Computed values

HSE06 hybrid DFT predicts that YAgF₄ (Cm) has a calculated band gap of 4.76 eV.
HSE06 hybrid DFT gives ordered Cd₀.₂Zn₀.₈S (I4̄) a calculated band gap of 3.09 eV. In experiments on Cd0.2Zn0.8S (alloy, F-43m), the band gap is 3.25 eV (film, 190 nm, optical absorption).
HSE06 hybrid DFT gives GaTaO3 (R3m) a calculated band gap of 2.16 eV.
r2SCAN meta-GGA gives Sm₁₈Si₄As₁₇ (P3̄m1) (remark: 4f levels left out) a calculated band gap of 0.00 eV.
DD-r²SCANH with spin-orbit coupling gives PbTiI6 (P-3m1) a calculated band gap of 3.12 eV.
r²SCAN+rVV10 predicts that TlGeCl₃ (R3m) has a calculated band gap of 1.60 eV.
HSE06 hybrid DFT gives LiAc₂AgO₄ (P4/mmm) a calculated band gap of 2.06 eV.
HSE06 hybrid DFT predicts that CsDySeS (P6₃mc) (remark: 4f levels left out) has a calculated band gap of 2.74 eV.